Formula  Space group  System  Functional  Remark  Result  measured
beta-TeO$_3$  -  -1.6% [0001] uniaxial strain  TPSSh  -  computed electronic band gap 2.6 eV  unstrained TeO3 (R-3c): band gap 3.1 eV (reanalysis of a published diffuse reflectance spectrum)
Ca2BiSbO6  C2/m  -  HSE06@PBE  -  computed smallest valence-to-conduction band gap at the same k-point 3.913 eV  -
Rb$_3$TaSeTe$_3$  R3m  -  PET-OMat-S (machine-learned potential)  -  compression modulus 11 GPa  -
Pd$_8$Ga$_6$SnGe  R3  under biaxial strain of +0.5% in the (0001) plane  BEEF-vdW  -  computed electronic band gap 0.0 eV  -
CoAu$_2$PdIn  P3m1  -  MACE-MPA-0 (machine-learned potential)  -  volume 19 Å³/atom  -
Rh$_5$Pd$_2$Zn  I4/mmm  -  DFT (PBEsol)  -  density of states N(E) averaged over approximately E$_F$ ± 0.2 eV 1.430 states/eV per atom  -
TiMo2SiN2  P4mm  -  DFT (r2SCAN)  -  ΔE$_f$ -0.3 eV atom⁻¹  -
chalcopyrite ZnSnP$_2$  -  -  DFT (PBEsol)  -  median energy of optical transitions 3.739 eV  -
Y$_3$NiZn$_2$Al$_3$  P$\bar{6}$2m  -  PBEsol+DMFT  -  largest persistent d-electron local moment in the paramagnet 0.034 μB; max. d-shell μ$_{inst}$ 0.996 μB; mass enhancement factor 1.019  -
Tl$_2$AsBi  I$\bar{4}$2d  under biaxial strain of -1.2% in the (110) plane  SG4  -  density of states N(E) averaged over approximately E$_F$ ± 0.2 eV 0.173 states/eV per atom  -
vacancy-ordered double perovskite rubidium hexachloroplatinate  -  -  MS-PBEl  -  average electron effective mass 0.79 mₑ  -
Cu2ZnSnSTe3  #8  -  DFT (PBEsol)  -  density of states N(E) averaged over approximately E$_F$ ± 0.2 eV 0.086 states/eV per atom  -
TiNi$_2$Si$_6$  P$\bar{3}$m1  -3% biaxial strain in (0001), no Poisson relaxation  MACE-MPA-0 (machine-learned potential)  -  strain energy 24.97 meV per atom; mean in-plane stress (negative in compression) -9.519 GPa  -
SrTaNO$_2$  Pmc2$_1$  +1% [010] uniaxial strain  TASK  -  photon energy at which the absorption coefficient reaches 10 μm⁻¹ 3.653 eV; power reflection coefficient at 589 nm 17.71 %; refractive index at 589 nm 2.453; 589 nm extinction coefficient 0.005; refractive index at 193 nm 2.240; 193 nm extinction coefficient 1.031  -
α-Na$_2$CO$_3$  -  under biaxial strain of -0.5% in the (0001) plane  DFT (r2SCAN)  -  strain energy 0.265 meV per atom; mean in-plane stress (negative in compression) -0.698 GPa  -
La$_3$Rh$_2$InGa$_2$  Amm2  -  DFT (LDA)  -  volume 23 Å³/atom  -
Nb6FeBi2  P-62m  -  DFT (PBEsol)  -  density of states N(E) averaged over approximately E$_F$ ± 0.2 eV 0.780 states/eV per atom  -
Na$_2$PtC$_6$N$_6$  P$\bar{3}$1m  under biaxial strain of +1% in the (0001) plane  SCAN  doubtful  hole conductivity effective mass (directional harmonic mean) 3.883 mₑ  -
NbRuCoAl  F$\bar{4}$3m  -  DFT (LDA)  -  density of states N(E) averaged over approximately E$_F$ ± 0.2 eV 0.823 states/eV per atom; Fermi velocity averaged over the Fermi surface 2.444 10⁵ m/s; spin polarisation near the Fermi level 26.40 %; max. atomic spin moment m$_s$ 0.541 μB  -
MnZnS$_2$  P3m1  FM ordering  hybrid DFT (HSE06)  -  magnetization M 1.2 μ_B/atom  -
VCo6Ge  P4/mmm  -  DFT (PBEsol)  -  volume 11 Å³/atom  -
C8H16N2O8S2  P-1  -  DD-r2SCANH  -  computed electronic band gap 6.8 eV  -
C$_{10}$H$_{16}$N$_2$O$_2$  P$\bar{1}$  under 1.5 GPa  evGW@r2SCAN  -  computed electronic band gap 5.8 eV  -
Pb$_2$Mg$_2$SSe$_3$  P4mm  under 4.5 GPa  hybrid DFT (HSE06)  -  volume change -7.215 %  -
NbMo2O6  P42/mnm  -  PBEsol+DMFT  -  largest persistent d-electron local moment in the paramagnet 0.356 μB; max. d-shell μ$_{inst}$ 1.679 μB; mass enhancement factor 1.514  -
MnAgIn$_2$Te$_4$  I$\bar{4}$2m  under biaxial strain of -1.5% in the (001) plane  PET-OMat-S (machine-learned potential)  -  strain energy 1.381 meV per atom; mean in-plane stress (negative in compression) -0.413 GPa  -
Hf$_2$NbMo$_3$  R$\bar{3}$m  under biaxial strain of -1% in the (0001) plane  PBEsol+D3(BJ)  -  density of states N(E) averaged over approximately E$_F$ ± 0.2 eV 0.581 states/eV per atom; strain energy 3.811 meV per atom; mean in-plane stress (negative in compression) -3.507 GPa  -
YTaN$_2$O  Ima2  -  DFT (PBEsol)  -  average electron effective mass 0.44 mₑ  -
ScRh$_2$Ga  Cmcm  -  DFT (PBEsol)  -  ρ$_{calc}$ 8.744 g/cm^3; average nearest-neighbor distance 2.556 Å; lattice constant a 3.037 Å; b 11.03 Å; length of lattice vector c 7.272 Å; average distance from the Rh site to its 9 nearest neighbors 2.737 Å  -
Ca$_4$FeNi$_2$C$_5$  C2/m  under biaxial strain of -3% in the (001) plane  hybrid DFT (HSE06)  not the ground state; doubtful: the run may have ended in a false, metastable or unconverged electronic or spin state  volume 16 Å³/atom  -
NiGaGe$_2$O$_6$  R3  at the lattice parameters of NiGaPb$_2$O$_6$  TM  -  magnetization M 0.2 μ_B/atom  -
W$_2$Ru$_5$Ni  Amm2  -  DFT (PBEsol)  -  softest optical mode frequency at q = 0 (negative if unstable) 104.4 cm-1  -